{"formula": "LaCuAl", "sg": "P-62m, #189", "xc": "r2SCAN meta-GGA", "E_form [eV/atom]": -0.39}
{"formula": "Ba5N2S2", "sg": "C2/m, #12", "xc": "DFT (PBEsol)", "E_form [eV/atom]": -1.18}
{"formula": "ZrAl2Si2", "sg": "P-3m1, #164", "xc": "r²SCAN-L", "E_form [eV/atom]": -0.22}
{"formula": "Ti2Mg", "sg": "Cmcm, #63", "xc": "r²SCAN+SOC", "E_form [eV/atom]": 0.19}
{"formula": "Sn6S2Se3Te", "sg": "P2/m, #10", "xc": "DFT (PBEsol)", "E_form [eV/atom]": -0.42}
{"formula": "C15 NdIr2", "xc": "r2SCAN meta-GGA", "E_form [eV/atom]": -0.71, "experimental value": "formation enthalpy -202.8 kJ/mol, or -0.7006 eV/atom (powder, direct synthesis calorimetry)"}
{"formula": "Ba2YLuO5", "sg": "P1, #1", "xc": "DFT (PBEsol)", "E_form [eV/atom]": -3.16}
{"formula": "CsScS2", "sg": "P-3m1, #164", "xc": "r2SCAN meta-GGA", "E_form [eV/atom]": -1.94}
{"formula": "CoPt2Fe2", "sg": "I4mm, #107", "xc": "rev-vdW-DF2", "remark": "doubtful: it includes the strain energy of another functional's geometry", "E_form [eV/atom]": -0.11}
{"formula": "Al5P3AsSb", "sg": "R3m", "xc": "SOGGA", "E_form [eV/atom]": -0.32}
{"formula": "CuYSn", "sg": "P6_3mc, #186", "xc": "r2SCAN meta-GGA", "E_form [eV/atom]": -0.69}
{"formula": "magnesium orthotitanate (Mg2TiO4)", "sg": "P-3m1, #164", "xc": "r2SCAN meta-GGA", "E_form [eV/atom]": -3.05, "experimental value": "Mg2TiO4 (Fd-3m): formation enthalpy -2163.3 kJ/mol (298 K)"}
{"formula": "LaAuO2", "sg": "R-3m, #166", "xc": "MACE-MPA-0 (machine-learned potential)", "E_form [eV/atom]": -2.35}
{"formula": "In5GaN6", "sg": "P31m, #157", "xc": "optB86b-vdW", "remark": "doubtful: it includes the strain energy of another functional's geometry", "E_form [eV/atom]": -0.12}
{"formula": "ordered Hg0.75Cd0.25Se0.5Te0.5", "sg": "R3m, #160", "xc": "HSE06 hybrid DFT", "E_form [eV/atom]": -0.38}
{"formula": "ordered BaSr0.5Ca0.5BiBr", "sg": "R3m, #160", "xc": "PET-MAD-S 1.6 (machine-learned potential)", "E_form [eV/atom]": -1.73}